Simulation summary

hexagonal KGe<sub>2</sub>V<sub>3</sub>O<sub>9</sub> in P6<sub>3</sub>/mmc, No. 194 by r2SCAN+U => surface oxygen vacancy formation energy 2.49 eV
tetragonal Ba<sub>3</sub>Hf<sub>2</sub>O<sub>7</sub> in I4/mmm, No. 139 by r2SCAN => calculated energy band gap 4.19 eV
rhombohedral CaBiO<sub>3</sub> in R3, No. 146 by r2SCAN => V/N 14.9 A^3/atom
PtICl in P-1, (1-11) surface by r2SCAN+rVV10 => surface energy 0.18 J m⁻²
sodalite-type tetracalcium trialuminate by r2SCAN+rVV10 => crystal density 2.61 g cm⁻³, formation energy with respect to competing phases 71 meV/atom, atomization energy per atom 6.28 eV atom⁻¹; vs experimental value: density = 2.5 g/cm³ (sodalite type, single crystal, directly measured density)
orthorhombic lithium molybdate (Li<sub>2</sub>MoO<sub>4</sub>) in Fddd, No. 70, spin polarisation off by HSE06 => calculated smallest direct band-gap energy E<sub>g</sub>,dir 6.23 eV, crystal density 2.67 g cm⁻³; vs experimental value: Li2MoO4 (R-3): density = 3.03 g/cm³ (single crystal)
tetragonal ScPt<sub>5</sub>Si in P4/mmm, No. 123 by r2SCAN with the RPA's correction => RPA-corrected mean E<sub>vac</sub> for a set of vacancies 1.94 eV
PdIn in Pm-3m, (221) surface by r2SCAN => surface energy 1.03 J m⁻²
Zr5Ge2Sb2 in Cmce by r2SCAN => net spin moment 0.00 μB per atom
CaZnSi<sub>2</sub>O<sub>6</sub> clinopyroxene, ion: Mn2+ by a hybrid's calculation of manganese's light (HSE06 ΔSCF on r2SCAN+U's structure, scaled to measurement) => luminescence energy of divalent manganese 1.75 eV
Pd3B in Pnma, (031) surface by RPBE => vacuum work function 4.77 eV
Mg2Si2AsP3 in C2 by r2SCAN+rVV10 => V/N 21.3 A^3/atom
trigonal CaLa<sub>2</sub>Te<sub>3</sub> in P-3m1, No. 164 by r2SCAN+rVV10 => elongation of the Wulff polyhedron 1, degree of flatness of the equilibrium particle shape 1, dominant facet family's share of the equilibrium crystal shape (ECS) area 99 %, weighted surface energy of the Wulff shape 0.55 J m⁻², formation energy ΔE<sub>f</sub> for a 5 nm crystallite -1.684 eV atom⁻¹, Wadell sphericity of the Wulff polyhedron 0.81
Zn2GeSiP4 in I-4, Li on Zn's site by the study of a defect (r2SCAN, against HSE06's band edges) => dopant E<sub>form</sub> (mid-gap Fermi level) 0.44 eV
Bi3AsTe3 in R3m by the study of doping limits (r2SCAN+rVV10, against HSE06's band edges) => p-type pinning energy relative to the VBM -0.17 eV, n-type doping limit below the conduction band minimum 0.46 eV
TmCu4Ag in F-43m by r2SCAN (remark: 4f levels left out) => calculated energy band gap 0.00 eV
(100)-oriented rock-salt titanium carbide surface by r2SCAN => r²SCAN adsorption energy of CO -1.41 eV
Ti8CN7 in Fm-3m by r2SCAN, from the Fermi surface => mean plasma energy ħω_p 5.83 eV
(110)-oriented B2 GdZn surface by r2SCAN (remark: on (110), next to Gd and Zn) => r2SCAN final-state (FS) energy of CH<sub>4</sub> split into neighbouring adsorbates -0.37 eV
monoclinic Ba<sub>2</sub>CaAs<sub>2</sub> in P2<sub>1</sub>/c, No. 14 by r2SCAN+rVV10 => net spin moment 0.00 μB per atom
orthorhombic BaAu<sub>3</sub>In<sub>3</sub> in Pmmn, No. 59 by r2SCAN+rVV10 => crystal density 10.72 g cm⁻³, formation energy with respect to competing phases -30 meV/atom, atomization energy per atom 3.66 eV atom⁻¹, electronic DOS g(E<sub>F</sub>) 0.39 per eV per atom
PtTeSe in P21/m by r2SCAN+D4 => E<sub>form</sub> -0.42 eV atom⁻¹
Mo2CrB2 in P4/mbm, (201) surface by the study of adsorption in BEEF-vdW (on RPBE's structures) => BEEF-vdW ensemble uncertainty in the H adsorption energy 0.06 eV, BEEF-vdW uncertainty in the adsorption energy of CO 0.12 eV, σ<sub>BEEF</sub>-vdW(ΔE<sub>ads</sub>(H) − ΔE<sub>ads</sub>(CO)) 0.08 eV
triclinic Li<sub>5</sub>Nb<sub>6</sub>O<sub>18</sub> in P1, No. 1 by the study of doping limits (r2SCAN, against HSE06's band edges) => n-type doping limit below the conduction band minimum 4.50 eV